Simulation summary

ZrCaN₂ (R3̄m, rhombohedral) (keeping the SrZrN₂ lattice) was studied in LDA (remark: without LO-TO splitting), where its highest Γ-point phonon frequency equals 558 cm⁻¹.

Within Stillinger-Weber (force field), hexagonal cadmium telluride is found to have a volume of 34.0 Å^3/atom. Experimentally, CdTe (F-43m) has a volume of 34.01 Å³/atom (diffraction).

Within r2SCAN, Cd₃STe₂ (Imm2, orthorhombic) (-1% (001) biaxial strain) is found to have a unit-cell edge length a of 4.441 Å, a lattice constant b of 13.33 Å, a lattice parameter c of 6.379 Å, a density ρ of 5.492 g/cc, an average nearest-neighbor distance ⟨dNN⟩ of 2.646 Å and a minimum first-shell coordination distance d_min of Cd of 2.549 Å.

Within r2SCAN, Sn₃Co₈Mn₄Si (R3̄m, rhombohedral) is found to have an enthalpy of formation of -0.22 eV atom⁻¹.

AlPt₅NiRu (Pmm2, orthorhombic) was studied in SevenNet-l3i5 (machine-learned potential), where its enthalpy of formation equals -0.28 eV atom⁻¹.

Hg₄SSeTe₂ (I4̄, tetragonal) (+0.8% (100) biaxial strain) was studied in MACE-MPA-0 (machine-learned potential), where its ΔE vs. the undeformed cell equals 0.461 meV/atom and its average in-plane normal stress (+ tensile, − compressive) equals 0.280 GPa.

Mg₄SeSTe₂ (Aem2, orthorhombic) was studied in HSE06, where its calculated direct gap Eg,dir equals 3.083 eV.

Within r2SCAN, C₅₁H₃₃Cl₃O₄S₄ (P1, triclinic) (under 2 GPa) is found to have a calculated VBM–CBM gap of 2.69 eV.

Within r2SCAN, LiNa₂SbS₄ (I4̄, tetragonal) (remark: doubtful: it relaxed to a cell whose proportions differ from the given one's by over 8%) is found to have a conduction-band effective mass of 1.16 m_0.

Within optB86b-vdW, SnHg₅STeSe₄ (Cm, monoclinic) is found to have a calculated VBM–CBM gap of 0.00 eV.

HgZn₅Se₃Te₃ (P3m1, trigonal) was studied in Stillinger-Weber (force field), where its compression modulus equals 65 GPa.

BaSn2Te3 (P-3m1) (P-3m1 order with 33% unlike pairs) was studied in GLLB-SC, where its calculated VBM–CBM gap equals 1.35 eV.

Within PBEsol, Bi₂Ti₃Sb (Cmcm, orthorhombic) is found to have a volume of 20.9 Å^3/atom.

TaMoSi2C4 (P3m1) was studied in PBEsol, where its elastic constant C33 equals 400.5 GPa, its elastic constant C44 equals 45.82 GPa, its isotropic Poisson ratio (VRH) equals 0.330, its polycrystalline longitudinal elastic wave velocity vl equals 6.957 km/s, its speed of sound (shear waves, polycrystal) equals 3.503 km/s and its ΘD (elastic) equals 513.1 K.

Ga₃N₂As (R3, rhombohedral) (keeping the Ga₃N₂P lattice) was studied in r2SCAN, where its average nearest-neighbor distance ⟨dNN⟩ equals 2.023 Å and its average As-site bond length (4 nearest neighbors) equals 2.301 Å.

Within r2SCAN, DyNiSb (P42/mmc) is found to have an electronic DOS in a window of about ±0.4 eV centered on the Fermi energy of 0.975 states/eV per atom, a DOS spin polarization near EF of -47.07 % and a max. atomic spin moment ms of 4.759 Bohr magnetons.

Within PBEsol, H8NC3Cl (P21/c) (+1.2% uniaxial strain along [010]) is found to have a volume of 9.4 Å^3/atom. In experiments on unstrained H8NC3Cl (P21/c), the volume is 9.43 Å³/atom (293 K, diffraction).

Pt₃W (Pm3̄n, cubic) was studied in TPSS, where its calculated VBM–CBM gap equals 0.00 eV.

BiHfBa₂O₆ (P1̄, triclinic) (-2.4% (010) biaxial strain) was studied in r2SCAN, where its volume equals 15.1 Å^3/atom.

PbCdMg₃SeTe₄ (Cm, monoclinic) (keeping the Mg₃CdHgSeTe₄ lattice) was studied in DD-RSH-CAM, where its calculated direct gap Eg,dir equals 2.599 eV.

InAl3Te4 (P63mc) was studied in r2SCAN+D3(BJ), where its strong-absorption onset (α = 10 μm⁻¹) equals 2.749 eV, its reflectance (589 nm) equals 27.86 %, its RI at 589 nm equals 3.235, its 589 nm extinction coefficient equals 0.034, its RI at 193 nm equals 1.149 and its 193 nm extinction coefficient equals 2.457.

Within SevenNet-l3i5 (machine-learned potential), plutonium monotelluride (Pm3̄m, cubic) is found to have an enthalpy of formation of -1.19 eV atom⁻¹.

Within r2SCAN, Zn₄Ag₃CuLi (Imm2, orthorhombic) (+1.5% equibiaxial strain in (010), other strain components zero) is found to have an electronic DOS in a window of about ±0.2 eV centered on the Fermi energy of 0.260 states/eV per atom, a ΔE vs. the undeformed cell of 4.215 meV/atom and an average in-plane normal stress (+ tensile, − compressive) of 2.969 GPa.

ZnCd₃Se₄ (P4̄3m, cubic) was studied in HSE06, where its calculated VBM–CBM gap equals 1.73 eV.

Al₂Bi₂BaO₇ (R32, rhombohedral) was studied in PBEsol+D3(BJ), where its conduction-band effective mass equals 0.85 m_0.

alpha-quartz germania ([0001] axis strained uniaxially by -2%) was studied in PBEsol, where its calculated VBM–CBM gap equals 3.36 eV. Measurements on unstrained GeO2 (hexagonal, quartz type, P3121) find a band gap of 6.6 eV.

Within PBEsol, Heusler AlCo₂Ta (-0.5% (001) biaxial strain) (remark: doubtful: the smearing may have much effect on the result) is found to have a net spin moment of 0.49 Bohr magnetons per atom. In the lab, unstrained AlCo2Ta (Fm-3m) shows a saturation moment per atom of 0.375 μB.

PdZrHfS₆ (P1, triclinic) (-2% (010) biaxial strain) was studied in rev-vdW-DF2, where its ΔE vs. the undeformed cell equals 7.414 meV/atom and its average in-plane normal stress (+ tensile, − compressive) equals -3.039 GPa.

Within HSE06, GaNiPdPt (Pmmm, orthorhombic) is found to have a calculated VBM–CBM gap of 0.00 eV.

Ti₂CaBaO₆ (Amm2, orthorhombic) (+3% (010) biaxial strain) was studied in PBEsol (remark: doubtful), where its hole conductivity effective mass (directional harmonic mean) equals 1.509 m_0.

Ge₇S₅SeTe (R3m, rhombohedral) was studied in MACE-MPA-0 (machine-learned potential), where its volume equals 22.5 Å^3/atom.

ZrBaGeO₅ (C2/c, monoclinic) was studied in HSE06, where its calculated direct gap Eg,dir equals 5.349 eV and its median energy of optical transitions equals 11.12 eV.